Simulation summary

| Crystal | Space group | System | Theory | Result | lab value |
|---|---|---|---|---|---|
| scandium aluminate perovskite | Pnma, orthorhombic | - | r2SCAN | maximum directional lattice thermal conductivity at 300 K from the Boltzmann transport equation with r2SCAN 12.61 W m-1 K-1 | - |
| Ho3 N2 Se1 | P-3m1, trigonal | - | r2SCAN | E_f -1.99 eV/atom | - |
| Pb3O4 (red lead) | Pbam, orthorhombic | - | r2SCAN | mass per unit volume 9.55 g/cm^3; E_compound − E_competing phases 35 meV/atom; cohesive energy per atom 3.96 eV/atom | Pb3O4 (minium, P42/mbc): density = 9100 kg/m³, or 9.1 g/cm³; Pb3O4 (tetragonal, P42/mbc): cohesive energy = 3.3927 eV per atom (0 K) |
| Ag6 In2 Zn1 | P42/mnm, tetragonal | - | r2SCAN | volume 18.0 Å^3/atom | - |
| Cu1 K1 Te1 | P63/mmc, hexagonal | - | r2SCAN | volume 28.6 Å^3/atom | volume = 28.57 Å³/atom (diffraction) |
| Ba2Pd(AsO4)2 | C2/m | start: r²SCAN | G0W0 from r2SCAN | minimum direct gap from r²SCAN-based G₀W₀ 4.36 eV; G₀W₀/r²SCAN gap difference Eg(direct) − Eg(fundamental) 0.00 eV | - |
| Ca3Ga3N5 | P-1 | - | a photodiode's simulation (drift-diffusion, with HSE06's gap and AMSET on r2SCAN's bands) | bandwidth-efficiency product (BEP) 0.00 GHz; QE at 470 nm 0.00 % | - |
| Y2SiTe | R-3m | - | Ziman's formula (on r2SCAN's electron-phonon coupling, with PBEsol's spin-orbit correction) | (1/ρ)(dρ/dT) of the phonon-limited resistivity at 300 K in r2SCAN with any SOC correction 0.381 % per K | - |
| Ba1 Lu2 O4(130) surface | Cmcm, orthorhombic | - | r2SCAN | ionization energy 4.08 eV | - |
| Hf1 Ni2 Si2 | I4/mmm, tetragonal | - | r2SCAN | shear modulus of elasticity 86 GPa; Young modulus 225 GPa | - |
| Sc2C (discandium carbide) | P-3m1, trigonal | - | r2SCAN | mass per unit volume 3.13 g/cm^3; E_compound − E_competing phases 26 meV/atom; cohesive energy per atom 5.77 eV/atom; DOS(EF) 0.44 per eV per atom | - |
| As2 B1 K3(11-1) surface | C2/c, monoclinic | - | r2SCAN | ionization energy 3.20 eV | - |
| Hg4 O1 S3 | P-43m, cubic | - | r2SCAN | E_f -0.18 eV/atom | - |
| As4 Mn5(010) surface | Cmc21, orthorhombic | - | r2SCAN | WF 4.23 eV | - |
| O2 Sr1 Y2(001) surface | I4/mmm, tetragonal | - | r2SCAN+rVV10 | surface energy per unit area 0.69 J m-2 | - |
| Ba1 Bi2 O6 | P-31m, trigonal | - | r2SCAN, harmonic | frequency of the lowest-lying optic mode at the Brillouin-zone centre (r²SCAN, imaginary taken as negative) 86 cm^-1; highest Γ-point phonon frequency without LO-TO splitting (r2SCAN) 574 cm^-1; ω_min at cell-doubling q-points (r2SCAN, negative if imaginary) 26 cm^-1; max. imag. phonon freq. (r2SCAN, listed as negative, 0 if none) 0 cm^-1; highest frequency in the r²SCAN phonon dispersion 585 cm^-1; r²SCAN mean phonon frequency 304 cm^-1 | - |